Computed values

Q: What does DFT (r2SCAN) give for BaLaPd2As2 [P-3m1]?
A: The cell volume per atom is 24 Å³/atom.

Q: What does SevenNet-l3i5+D3(BJ) (machine-learned potential) give for Ca2SF2 [I4/mmm]?
A: The cell volume per atom is 16 Å³/atom.

Task: estimate the DFT (PBEsol) result for ScIn2AlN4 [Pmm2].
Answer: cell volume per atom 11 Å³/atom

Q: What does DFT (LDA) give for Ti2RuCu [Fm-3m]?
A: The cell volume per atom is 14 Å³/atom.

Task: estimate the HSE12 result for Nb3CoAl3Si2 [P-62m].
Answer: cell volume per atom 14 Å³/atom

Q: What does DFT (PBEsol) give for Ti2RhCuAl2 [P-6m2]?
A: The cell volume per atom is 14 Å³/atom.

Q: What does AM05 give for CdLa3O [Pm-3m]?
A: The cell volume per atom is 25 Å³/atom.

Task: estimate the DFT (LDA) result for WHfS2Se2 [R3m].
Answer: cell volume per atom 20 Å³/atom

Q: What does r2SCAN+rVV10+SOC give for Hf3Zr2SSe9 [P3m1]?
A: The cell volume per atom is 25 Å³/atom.

Q: What does r2SCAN+rVV10 give for Cs2KRbSe2 [P-4m2]?
A: The cell volume per atom is 45 Å³/atom.

Task: estimate the hybrid DFT (HSE06) result for BaAlGaPo4 [I222].
Answer: cell volume per atom 38 Å³/atom

Q: What does DFT (r2SCAN) give for NiAs-type ScTe [P63/mmc] (-1.5% uniaxial strain along [11-20])?
A: The cell volume per atom is 25 Å³/atom.

Q: What does hybrid DFT (HSE06) give for SrZrAs2O8 [C2/m]?
A: The cell volume per atom is 15 Å³/atom.

Task: estimate the r2SCAN+rVV10 result for SnPtS2Se2 [P-3m1] (-2% (0001) biaxial strain).
Answer: cell volume per atom 22 Å³/atom

Task: estimate the r2SCAN+D4 result for Sr3CdIn2 [P4/mmm].
Answer: cell volume per atom 33 Å³/atom

Task: estimate the hybrid DFT (HSE06) result for Ta2Al3Sn [Fmmm].
Answer: cell volume per atom 22 Å³/atom

Task: estimate the PET-OMAD-S (machine-learned potential) result for ZrCuGaAl [Pmmm].
Answer: cell volume per atom 16 Å³/atom

Q: What does DFT (r2SCAN) give for Rb3NbO4 [Imm2]?
A: The cell volume per atom is 24 Å³/atom.

Q: What does HISS+SOC give for Ag2HgSnS2Se2 [Fmm2]?
A: The cell volume per atom is 26 Å³/atom.

Q: What does AM05 give for Zn3SSe2 [P3m1]?
A: The cell volume per atom is 21 Å³/atom.

Task: estimate the DFT (r2SCAN) result for MoTiAl2 [P4/mmm].
Answer: cell volume per atom 15 Å³/atom

Task: estimate the PET-MAD-S 1.6 (machine-learned potential) result for NbAl2 [P2/m].
Answer: cell volume per atom 16 Å³/atom

Task: estimate the DFT (LDA) result for AlSb.
Answer: cell volume per atom 29 Å³/atom
As measured, it has a volume of 28.86 Å³/atom (diffraction).

Q: What does hybrid DFT (HSE06) give for D022 VNi3 [I4/mmm] (-0.8% uniaxial strain along [001])?
A: The cell volume per atom is 11 Å³/atom.
As measured, unstrained VNi3 (I4/mmm) has a volume of 11.31 Å³/atom (diffraction).